Simulation summary

formula  space group  case  method  remark  result  experiment
tetragonal AlGaCu2Se4  I-42m  Cd(Al) center, site fraction 1/5  SevenNet-l3i5 (machine-learned potential)  -  substitutional energy 0.91 eV  -
orthorhombic CuBSe2  Pna2_1  (0 1 0) face, 11.0 Å thin film  HLE16  -  electron affinity 4.45 eV  -
Ta8Nb3  C2/m  (100) surface, 7.7 Å film  DFT (r2SCAN)  -  calculated bandgap 0.00 eV  -
monoclinic PtSn2S6  C2/m  freestanding sheet, 1-layer-thick film  HSE12  -  conduction-band effective mass 0.69 m₀  -
hexagonal SnGaTi4  P-6m2  (11-20) face, 6.9 Å thin film  DFT (r2SCAN)  -  work function φ 4.37 eV  -
SrCaMgAsSb  Cmc21  (100) surface, 9.0 Å film  TPSS  -  ionization energy 3.67 eV  -
tetragonal Al4ScY5  P4/mmm  -  BEEF-vdW  -  density of states within about 0.2 eV of the Fermi energy 0.684 states/eV per atom  -
B1 scandium monoselenide  -  (1 1 0) face, 21.0 Å thin film  DFT (PBEsol)  -  density of states within about 0.2 eV of the Fermi energy 0.626 states/eV per atom  -
tetragonal CuAu4  I4/mmm  (1 0 1) face, 11.3 Å thin film  rev-vdW-DF2  -  work function φ 5.25 eV  -
rhombohedral Cd5STe4  R3m  (11-20) face, 6.8 Å thin film  DFT (PBEsol)  -  electron affinity 3.87 eV  -
orthorhombic Nb6Ta2AsP7  Amm2  W(Nb) center (site 4 of 4), site fraction 1/12  r2SCAN+SOC  -  calculated energy gap between occupied and unoccupied states 0.000 eV  -
Ti2WCu4Al  P21/m  (010) surface, 6.7 Å film  DFT (r2SCAN)  -  surface energy σ 2.12 J/m²  -
Ca2LaCu4Ga2  C2/m  neutral Cu vacancy (10-fold site), 27-atom cell, from the pure elements  vdW-DF  doubtful: it includes the strain energy of another functional's geometry  E_f 0.26 eV  -
orthorhombic Sn5InNi10  Immm  -  HSE03  -  calculated bandgap 0.00 eV  -
stannite SnCu2MgSe4  -  -  hybrid DFT (HSE06)  -  calculated energy gap between occupied and unoccupied states 0.973 eV  -
monoclinic GaIn3N2As2  Cm  neutral v(In) center (next to 1 N), 48-atom simulation cell, with respect to the elemental phases  PET-OMat-S (machine-learned potential)  -  E_f 2.11 eV  -
monoclinic Sn2Cd3MgO8  Pm  -  hybrid DFT (HSE06)  -  calculated largest spacing between adjacent energy levels near the Fermi level 2.568 eV; calculated energy gap between occupied and unoccupied states 2.568 eV  -
hexagonal AgScGe  P-62m  -  r2SCAN+SOC  -  atomic volume 18.4 Å³/atom  -
rhombohedral Ga2InBAs4  R3m  Zn(In) center, site fraction 1/4  hybrid DFT (HSE06)  -  density of states within about 0.4 eV of the Fermi energy 0.084 states/eV per atom  -
rhombohedral ZnZr2N  R-3m  (11-20) face, 6.5 Å thin film  r2SCAN+SOC  -  density of states within about 0.2 eV of the Fermi energy 0.663 states/eV per atom  -
PtCu3  R-3m  (11-20) surface, 4.0 Å film  DFT (r2SCAN)  -  surface energy σ 1.94 J/m²  -
orthorhombic titanium monoboride  Pnma  Pb(Ti) center, dopant: Pb, 6.25%  DFT (PBEsol)  -  density of states within about 0.4 eV of the Fermi energy 0.485 states/eV per atom  -
tetragonal GaCo4Fe3  P4/mmm  neutral Ga(Fe) center (site 3 of 3), 32-atom simulation cell, with respect to the elemental phases  PET-OMat-S (machine-learned potential)  -  E_f -0.25 eV  -
trigonal Ga2InNi2  P-3m1  (10-10) face, 11.0 Å thin film  DFT (LDA)  -  work function φ 4.97 eV  -
GaAlAsSb  Pmc21  (010) surface, 7.2 Å film  hybrid DFT (HSE06)  -  surface energy σ 0.48 J/m²  -
Hf3C2Si  P63/mmc  Nb substituting for Hf (3-fold site), 1 in 18  DFT (r2SCAN)  -  density of states within about 0.4 eV of the Fermi energy 0.270 states/eV per atom  -
monoclinic GaCrCu2O4  C2/m  -  DFT (PBEsol)  -  maximum spin magnetic moment on a single atom 2.444 Bohr magnetons  -
tetragonal Ni4SrSbAs2  P4/mmm  neutral Sr(i) center, supercell size: 32 atoms  hybrid DFT (HSE06)  -  density of states within about 0.4 eV of the Fermi energy 0.552 states/eV per atom  -
tetragonal Zn4AgBa2Ge3  P-4m2  In(Ag) center, site fraction 1/4  DFT (PBEsol)  -  density of states within about 0.4 eV of the Fermi energy 0.320 states/eV per atom  -
CaMg5Y4  P4/mmm  neutral Y-on-Mg antisite (site 2 of 3), 40-atom cell  hybrid DFT (HSE06)  -  density of states within about 0.4 eV of the Fermi energy 0.806 states/eV per atom  -
tetragonal In2Mg4N  I4_1/amd  (1 1 0) face, 4.6 Å thin film  r2SCAN+rVV10  -  surface energy σ 1.10 J/m²  -
cubic Fe3Ge  Pm-3m  -  MS-B86bl  -  density of states within about 0.4 eV of the Fermi energy 0.639 states/eV per atom; DOS spin polarization near EF -23.85 %; maximum spin magnetic moment on a single atom 2.240 Bohr magnetons  ordered moment = 2.2 μB (for Fe, magnetization and Mossbauer spectroscopy)